Computed values

Compound; Symmetry; Case; Functional; Atomic volume [Å3/atom]; measured
monoclinic AlAs5In6P2; Cm; -; GGA-PBEsol; 26.6; -
Mg3GeO4; Cm; -; LDA; 10.5; -
10H-carborundum; P3m1; +2.4% [1-100] uniaxial strain; PET-MAD-S 1.6 (machine-learned potential); 10.5; unstrained SiC (P3m1): volume = 10.34 Å³/atom (diffraction)
hexagonal H9ReSr; P6_3/mmc; -; PET-OMat-S+D3(BJ) (machine-learned potential); 8.8; -